{"compound": "trigonal ScGaCu2O4", "space_group": "P-3m1", "system": "fixed Cu2GaAlO4 cell", "method": "HSE06+D3(BJ)-ATM", "calculated band gap [eV]": 3.05}
{"compound": "α-Si3N4", "space_group": "P31c", "system": "-0.8% biaxial strain parallel to (10-10)", "method": "HSE06@PBE", "calculated band gap [eV]": 6.02, "experiment": "unstrained Si3N4 (P31c): optical gap = 5.6 eV (powder, diffuse reflectance edge)"}
{"compound": "tetragonal Al2NiRu", "space_group": "P4/mmm", "system": "+2.4% uniaxial deformation along [001]", "method": "PBE", "calculated band gap [eV]": 0.00}
{"compound": "SnSi5C6", "space_group": "C2", "system": "at 20 GPa", "method": "GW (G0W0@PBE)", "calculated band gap [eV]": 2.19}